Calculated properties

With DFT (r2SCAN), we obtain for NaAgCdSeS in P3m1 a lattice constant a of 4.303 Å, a lattice constant c of 14.27 Å, a density of 5.144 g/cm³, a mean distance to the nearest neighbour of 2.685 Å, a shortest distance from Ag to its first shell of neighbours of 2.538 Å and a longest distance from Ag to its first shell of neighbours of 3.117 Å. Calculations on Ru₃PtAl₄ in R-3m with DFT (r2SCAN) yield a lattice constant a of 4.228 Å, a lattice constant c of 20.74 Å, a density of 9.407 g/cm³ and a mean distance to the nearest neighbour of 2.554 Å. With HSE06+D3, we obtain for C10H12N2O8S2 in P-1 (+1% biaxial strain in the (001) plane) a lattice constant a of 6.803 Å, a lattice constant b of 7.110 Å, a lattice constant c of 7.929 Å, a density of 1.654 g/cm³, a mean distance to the nearest neighbour of 1.180 Å and a shortest distance from H to its first shell of neighbours of 1.038 Å. Calculations on Sr4Te3 in R-3m (-1.6% uniaxial strain along [1-100]) with DFT (r2SCAN) yield a lattice constant a of 4.623 Å, a lattice constant c of 46.21 Å, a density of 4.227 g/cm³, a mean distance to the nearest neighbour of 3.318 Å, a shortest distance from Sr to its first shell of neighbours of 3.311 Å and a longest distance from Sr to its first shell of neighbours of 3.344 Å. Calculations on Ga₃AlP₂SbAs in P1 (at 1 GPa) with hybrid DFT (HSE06) yield a lattice constant a of 7.672 Å, a lattice constant b of 7.683 Å, a lattice constant c of 7.987 Å, a density of 4.538 g/cm³, a mean distance to the nearest neighbour of 2.400 Å and a shortest distance from P to its first shell of neighbours of 2.347 Å. With DFT-PBEsol, we obtain for Rh₂CoPb in I4/mmm a lattice constant a of 4.039 Å, a lattice constant c of 7.309 Å, a density of 13.14 g/cm³, a mean distance to the nearest neighbour of 2.724 Å, a shortest distance from Pb to its first shell of neighbours of 2.724 Å and a longest distance from Pb to its first shell of neighbours of 2.856 Å. With r2SCAN+rVV10, we obtain for SnGeSSe in P2₁/m (+2% biaxial strain in the (001) plane) a lattice constant a of 4.533 Å, a lattice constant b of 3.976 Å, a lattice constant c of 11.09 Å, a density of 5.025 g/cm³, a mean distance to the nearest neighbour of 2.527 Å and a shortest distance from Ge to its first shell of neighbours of 2.424 Å. Calculations on C18H4Cl4N4S4 in P-1 with r2SCAN+D3(BJ) yield a lattice constant a of 6.091 Å, a lattice constant b of 7.632 Å, a lattice constant c of 10.29 Å, a density of 1.976 g/cm³ and a mean distance to the nearest neighbour of 1.370 Å. In experiments on it, a = 6.1, b = 7.63, c = 10.25 Å (single crystal, single-crystal X-ray diffraction, on the paper's own axes). Calculations on TaNi₂B₄ in Immm (at 1.5 GPa) with DFT (r2SCAN) yield a lattice constant a of 3.023 Å, a lattice constant b of 3.175 Å, a lattice constant c of 12.44 Å, a density of 9.501 g/cm³, a mean distance to the nearest neighbour of 1.934 Å and a shortest distance from B to its first shell of neighbours of 1.760 Å. With hybrid DFT (HSE06), we obtain for Pb₄SnSe₂Te₃ in R-3m (+0.75% biaxial strain in the (0001) plane) a lattice constant a of 4.518 Å, a lattice constant c of 54.52 Å, a density of 7.691 g/cm³, a mean distance to the nearest neighbour of 3.162 Å, a shortest distance from Sn to its first shell of neighbours of 3.069 Å and a longest distance from Sn to its first shell of neighbours of 3.069 Å. Calculations on ordered HfTe₀.₂₅Se₀.₇₅ in C2 (+1.6% biaxial strain in the (010) plane) with DFT (r2SCAN) yield a lattice constant a of 5.185 Å, a lattice constant b of 12.33 Å, a lattice constant c of 5.183 Å, a density of 10.81 g/cm³, a mean distance to the nearest neighbour of 2.741 Å and a shortest distance from Se to its first shell of neighbours of 2.717 Å. With DFT (r2SCAN), we obtain for Zn3STe2 in Imm2 a lattice constant a of 4.162 Å, a lattice constant b of 12.48 Å, a lattice constant c of 5.845 Å, a density of 5.288 g/cm³ and a mean distance to the nearest neighbour of 2.446 Å. Calculations on Y₄HfRh₅ in P4/mmm with DFT (r2SCAN) yield a lattice constant a of 3.337 Å, a lattice constant c of 17.40 Å, a density of 8.984 g/cm³, a mean distance to the nearest neighbour of 2.887 Å, a shortest distance from Hf to its first shell of neighbours of 2.796 Å and a longest distance from Hf to its first shell of neighbours of 2.796 Å. Calculations on H₆FeO₃F₃ in R3m with DFT-PBEsol (remark: not the ground state; doubtful) yield a lattice constant a of 7.046 Å and a lattice constant c of 8.698 Å. With DFT (r2SCAN), we obtain for ordered Hf₀.₂₅Ti₀.₇₅O₂ in C2/m a lattice constant a of 9.284 Å, a lattice constant b of 6.059 Å, a lattice constant c of 4.661 Å, a density of 5.701 g/cm³, a mean distance to the nearest neighbour of 1.966 Å and a β of the conventional cell of 90.40 °. Calculations on germanium diselenide (GeSe₂) in Fdd2 with DFT (r2SCAN) yield a lattice constant a of 12.43 Å, a lattice constant b of 23.88 Å, a lattice constant c of 7.391 Å, a density of 4.190 g/cm³, a mean distance to the nearest neighbour of 2.368 Å and a shortest distance from Ge to its first shell of neighbours of 2.363 Å. Experimentally, GeSe2 (orthorhombic) has a density of 4.345 g/cm³. Calculations on RbBiS₂ in R3m with DFT-PBEsol yield a lattice constant a of 4.101 Å, a lattice constant c of 23.17 Å, a density of 5.294 g/cm³ and a mean distance to the nearest neighbour of 2.946 Å. With hybrid DFT (HSE06), we obtain for CaMgPH in R-3m (+1% biaxial strain in the (0001) plane) a lattice constant a of 4.238 Å, a lattice constant c of 28.99 Å, a density of 2.129 g/cm³, a mean distance to the nearest neighbour of 2.273 Å, a shortest distance from P to its first shell of neighbours of 2.535 Å and a longest distance from P to its first shell of neighbours of 2.535 Å. Calculations on Y₄SnSbS₂ in P2/m (-1.6% biaxial strain in the (010) plane) with DFT (r2SCAN) yield a lattice constant a of 7.092 Å, a lattice constant b of 4.218 Å, a lattice constant c of 7.119 Å, a density of 5.461 g/cm³, a mean distance to the nearest neighbour of 2.865 Å and a shortest distance from S to its first shell of neighbours of 2.816 Å. With DFT (r2SCAN), we obtain for V₁₁Mo in Immm (+0.75% uniaxial strain along [010]) a lattice constant a of 4.207 Å, a lattice constant b of 6.036 Å, a lattice constant c of 12.73 Å, a density of 6.742 g/cm³, a mean distance to the nearest neighbour of 2.563 Å and a shortest distance from V to its first shell of neighbours of 2.539 Å. Calculations on Sr₂Ti₂Sb₂OF₂ in I4/mmm with DFT (r2SCAN) yield a lattice constant a of 4.099 Å, a lattice constant c of 21.07 Å, a density of 5.335 g/cm³, a mean distance to the nearest neighbour of 2.424 Å, a shortest distance from Sr to its first shell of neighbours of 2.480 Å and a longest distance from Sr to its first shell of neighbours of 2.480 Å. As measured, it has a = 4.109 Å. With r2SCAN+D3(BJ), we obtain for hafnium pentatelluride (HfTe₅) in Cmcm (-3% uniaxial strain along [100]) a lattice constant a of 3.871 Å, a lattice constant c of 13.80 Å, a density of 6.869 g/cm³, a mean distance to the nearest neighbour of 2.873 Å, a shortest distance from Hf to its first shell of neighbours of 2.920 Å and a mean transverse strain of 0.684 %. In experiments on HfTe5 (Cmcm), a = 3.974, b = 14.492, c = 13.73 Å (diffraction, on the paper's own axes). In experiments on unstrained HfTe5 (Cmcm), the density is 6.858 g/cm³ (X-ray lattice constants). With DFT (r2SCAN), we obtain for Rh₅Al₃ in Cmmm (+1% biaxial strain in the (001) plane) a lattice constant a of 6.444 Å, a lattice constant b of 8.374 Å, a lattice constant c of 4.056 Å, a density of 9.036 g/cm³, a mean distance to the nearest neighbour of 2.562 Å and a shortest distance from Al to its first shell of neighbours of 2.490 Å. With DFT (r2SCAN), we obtain for YGaSnSi in P4/mmm (+2% biaxial strain in the (110) plane) a lattice constant a of 4.332 Å, a lattice constant c of 9.280 Å, a density of 5.826 g/cm³, a mean distance to the nearest neighbour of 2.897 Å, a shortest distance from Sn to its first shell of neighbours of 3.016 Å and a longest distance from Sn to its first shell of neighbours of 3.598 Å.